Simulation summary

We ran DFT (PBE) on La$_2$ScAlO$_6$ (P4/mmm) (P = 2 GPa) and found that its unit-cell parameter a is 5.521 angstrom, its c is 3.974 angstrom, its ρ is 6.112 g/cc, its average nearest-neighbor distance is 2.079 angstrom, its shortest La–neighbor distance in the first coordination shell is 2.760 angstrom and its d$_{max}$ from La to its first coordination shell is 2.787 angstrom.
We ran PBE+D3(BJ) on HfTaSnS$_6$ (P3m1) and found that its unit-cell parameter a is 3.532 angstrom, its c is 17.33 angstrom, its ρ is 5.948 g/cc, its average nearest-neighbor distance is 2.524 angstrom, its shortest Hf–neighbor distance in the first coordination shell is 2.522 angstrom and its d$_{max}$ from Hf to its first coordination shell is 2.524 angstrom.
When Na$_2$SeO$_4$ (disodium selenate) (Fddd) (+1.6% uniaxial strain parallel to [001]) is calculated with DFT (PBE), the unit-cell parameter a is 6.159 angstrom, the b-axis length is 10.33 angstrom, the c is 12.98 angstrom, the ρ is 3.039 g/cc, the average nearest-neighbor distance is 1.885 angstrom and the shortest O–neighbor distance in the first coordination shell is 1.676 angstrom. In the lab, Na2SeO4 (Fddd) shows a = 6.099, b = 10.163, c = 12.59 Å (diffraction, on the paper's own axes). In the lab, unstrained Na2SeO4 (orthorhombic, Fddd) shows a density of 3.213 g/cm³.
We ran DFT (PBE) on Au3Cu2Ag3 (P-4m2) (+3% biaxial strain in the (001) plane) and found that its unit-cell parameter a is 4.161 angstrom, its c is 7.715 angstrom, its ρ is 12.95 g/cc, its average nearest-neighbor distance is 2.833 angstrom, its shortest Cu–neighbor distance in the first coordination shell is 2.829 angstrom and its d$_{max}$ from Cu to its first coordination shell is 2.942 angstrom.
We ran DFT (PBE) on lacunar spinel V$_4$AlS$_8$ (F-43m) and found that its unit-cell parameter a is 9.714 angstrom, its ρ is 3.530 g/cc, its average nearest-neighbor distance is 2.292 angstrom, its shortest S–neighbor distance in the first coordination shell is 2.276 angstrom and its d$_{max}$ from S to its first coordination shell is 2.544 angstrom. Experimentally, it has a = 9.688 Å (single crystal, single-crystal X-ray diffraction).
When Fe$_2$Co$_2$PtNi (P4mm) ((001)-plane biaxial strain: +3.6%) is calculated with DFT (PBE), the unit-cell parameter a is 2.972 angstrom, the c is 8.406 angstrom, the ρ is 10.81 g/cc, the average nearest-neighbor distance is 2.482 angstrom, the shortest Ni–neighbor distance in the first coordination shell is 2.424 angstrom and the d$_{max}$ from Ni to its first coordination shell is 2.972 angstrom.
When Cd3PAs (Cmme) is calculated with DFT (PBEsol), the unit-cell parameter a is 8.617 angstrom, the b-axis length is 8.998 angstrom, the c is 6.272 angstrom, the ρ is 6.052 g/cc and the average nearest-neighbor distance is 2.673 angstrom.
When WMo$_3$S$_8$ (Imm2) ((010)-plane biaxial strain: -0.8%) is calculated with PBE+D3(BJ), the unit-cell parameter a is 3.125 angstrom, the b-axis length is 24.23 angstrom, the c is 5.412 angstrom, the ρ is 5.901 g/cc, the average nearest-neighbor distance is 2.395 angstrom and the shortest S–neighbor distance in the first coordination shell is 2.394 angstrom.
When Sn$_3$Ge (C2/m) (-0.75% uniaxial strain parallel to [100]) is calculated with DFT (PBEsol), the unit-cell parameter a is 11.29 angstrom, the b-axis length is 11.24 angstrom, the c is 3.119 angstrom, the ρ is 7.191 g/cc, the average nearest-neighbor distance is 2.796 angstrom and the shortest Sn–neighbor distance in the first coordination shell is 2.824 angstrom.
We ran DFT (PBE) on PdNi$_3$Ag$_2$Sn$_2$ (Pm) and found that its unit-cell parameter a is 4.686 angstrom, its b-axis length is 4.478 angstrom, its c is 5.946 angstrom, its ρ is 9.791 g/cc, its average nearest-neighbor distance is 2.680 angstrom and its ∠(a, c) of the conventional cell is 90.39 °.
We ran DFT (PBEsol) on Ga4AlN5 (I-4) and found that its unit-cell parameter a is 7.071 angstrom, its c is 4.473 angstrom, its ρ is 5.583 g/cc and its average nearest-neighbor distance is 1.918 angstrom.
When TiMoN2 (P63/mmc) (+2% biaxial strain in the (0001) plane) is calculated with DFT (PBEsol), the unit-cell parameter a is 2.890 angstrom, the c is 10.99 angstrom, the ρ is 7.177 g/cc, the average nearest-neighbor distance is 2.154 angstrom, the shortest Ti–neighbor distance in the first coordination shell is 2.146 angstrom and the d$_{max}$ from Ti to its first coordination shell is 2.146 angstrom.
When Hf$_3$Zr$_2$C$_4$N (Cm) ((100)-plane biaxial strain: -1%) is calculated with DFT (PBEsol), the unit-cell parameter a is 10.84 angstrom, the b-axis length is 3.229 angstrom, the c is 7.907 angstrom, the ρ is 10.72 g/cc, the average nearest-neighbor distance is 2.275 angstrom and the shortest Zr–neighbor distance in the first coordination shell is 2.283 angstrom.
When Ti$_5$Al$_2$C$_3$ MAX phase ((0001)-plane biaxial strain: -1%) is calculated with DFT (PBE), the unit-cell parameter a is 3.044 angstrom, the c is 48.83 angstrom, the ρ is 4.188 g/cc, the average nearest-neighbor distance is 2.253 angstrom, the shortest Al–neighbor distance in the first coordination shell is 2.888 angstrom and the d$_{max}$ from Al to its first coordination shell is 3.044 angstrom. Experiment gives unstrained Ti5Al2C3 (R-3m) a = 3.064, c = 48.23 Å (powder, X-ray diffraction).
When Nb$_8$CN$_7$ (C2/m) (-1% uniaxial strain parallel to [100]) is calculated with DFT (r2SCAN), the unit-cell parameter a is 10.24 angstrom, the b-axis length is 5.993 angstrom, the c is 7.555 angstrom, the ρ is 8.314 g/cc, the average nearest-neighbor distance is 2.199 angstrom and the shortest Nb–neighbor distance in the first coordination shell is 2.198 angstrom.
When Y$_2$Ni$_2$Ga$_2$O$_9$ (Pbam) is calculated with PBE+U, the unit-cell parameter a is 7.143 angstrom, the b-axis length is 8.912 angstrom and the c is 6.035 angstrom.
We ran DFT (PBEsol) on Sr2Ga3Al5 (P2) (at 2 GPa) and found that its unit-cell parameter a is 6.138 angstrom, its b-axis length is 6.157 angstrom, its c is 6.249 angstrom, its ρ is 4.168 g/cc, its average nearest-neighbor distance is 2.714 angstrom and its shortest Sr–neighbor distance in the first coordination shell is 3.272 angstrom.
When CdMnNb2O7 (Ima2) is calculated with PBE+U, the unit-cell parameter a is 7.412 angstrom, the b-axis length is 10.47 angstrom and the c is 7.539 angstrom.
We ran PBE+U on Eu$_6$Pd$_7$Al$_{16}$ (Fm-3m) and found that its unit-cell parameter a is 13.05 angstrom.
We ran DFT (PBEsol) on TiTaC (R3m) and found that its unit-cell parameter a is 3.085 angstrom, its c is 14.48 angstrom, its ρ is 10.05 g/cc and its average nearest-neighbor distance is 2.117 angstrom.
When LaFeO$_3$ (lanthanum iron oxide) (R-3c) (spin polarisation off) is calculated with DFT (PBEsol), the unit-cell parameter a is 5.400 angstrom, the c is 12.87 angstrom, the ρ is 7.441 g/cc and the average nearest-neighbor distance is 2.012 angstrom. When LaFeO3 (perovskite, Pnma) is measured, the density is 6.631 g/cm³ (from unit-cell volume).
When Li$_8$MgMn$_3$Ir$_4$ (P-42m) is calculated with DFT (PBE), the unit-cell parameter a is 5.927 angstrom and the c is 6.238 angstrom.
We ran PBE+D3(BJ) on In2Ga2SSe3 (P3m1) (-1% biaxial strain in the (0001) plane) and found that its unit-cell parameter a is 3.815 angstrom, its c is 16.33 angstrom, its ρ is 5.147 g/cc, its average nearest-neighbor distance is 2.528 angstrom, its shortest S–neighbor distance in the first coordination shell is 2.417 angstrom and its d$_{max}$ from S to its first coordination shell is 2.417 angstrom.
We ran DFT (PBEsol) on HfTa$_2$Nb$_3$C$_6$ (Cm) and found that its unit-cell parameter a is 16.42 angstrom, its b-axis length is 3.160 angstrom, its c is 5.476 angstrom, its ρ is 11.04 g/cc, its average nearest-neighbor distance is 2.222 angstrom and its ∠(a, c) of the conventional cell is 109.4 °.
We ran DFT (LDA) on Fe3CoPtNi (P3m1) (-2.25% biaxial strain in the (0001) plane) and found that its unit-cell parameter a is 3.872 angstrom, its c is 5.038 angstrom, its ρ is 12.19 g/cc, its average nearest-neighbor distance is 2.334 angstrom, its d$_{max}$ from Pt to its first coordination shell is 2.713 angstrom and its strain perpendicular to the (0001) plane is 1.458 %.
We ran DFT (LDA) on WMo$_3$N$_4$ (P-3m1) (+1% uniaxial strain parallel to [1-100]) and found that its unit-cell parameter a is 2.834 angstrom, its c is 11.23 angstrom, its ρ is 11.29 g/cc, its average nearest-neighbor distance is 2.146 angstrom, its shortest N–neighbor distance in the first coordination shell is 2.142 angstrom and its d$_{max}$ from N to its first coordination shell is 2.167 angstrom.
When LiFeSe$_2$O$_8$ (C2/m) is calculated with PBE+U, the unit-cell parameter a is 8.356 angstrom, the b-axis length is 5.506 angstrom, the c is 6.931 angstrom and the ∠(a, c) of the conventional cell is 94.10 °.
We ran DFT (PBE) on TiSiO$_4$ (titanium orthosilicate) (Pmma) and found that its unit-cell parameter a is 5.482 angstrom, its b-axis length is 5.675 angstrom, its c is 8.016 angstrom, its ρ is 1.864 g/cc, its average nearest-neighbor distance is 1.687 angstrom and its shortest Si–neighbor distance in the first coordination shell is 1.631 angstrom.
When In$_2$SeS (Pmn2$_1$) is calculated with DFT (PBEsol), the unit-cell parameter a is 4.038 angstrom, the b-axis length is 10.85 angstrom, the ρ is 5.795 g/cc and the average nearest-neighbor distance is 2.580 angstrom.
We ran DFT (PBE) on NbZr$_2$O$_6$ (P-3m1) and found that its unit-cell parameter a is 3.592 angstrom, its c is 8.795 angstrom, its ρ is 6.274 g/cc and its average nearest-neighbor distance is 2.183 angstrom.
We ran DFT (r2SCAN) on Ge$_3$Sb$_2$S$_3$Te$_3$ (Cm) ((100)-plane biaxial strain: +1.5%) and found that its unit-cell parameter a is 12.96 angstrom, its b-axis length is 5.977 angstrom, its c is 9.035 angstrom, its ρ is 4.890 g/cc, its average nearest-neighbor distance is 2.550 angstrom and its shortest Te–neighbor distance in the first coordination shell is 2.717 angstrom.
We ran DFT (PBEsol) on Ga2AlAs3 (Imm2) (-1% biaxial strain in the (001) plane) and found that its unit-cell parameter a is 3.971 angstrom, its b-axis length is 11.91 angstrom, its c is 5.718 angstrom, its ρ is 4.806 g/cc, its average nearest-neighbor distance is 2.444 angstrom and its shortest As–neighbor distance in the first coordination shell is 2.443 angstrom.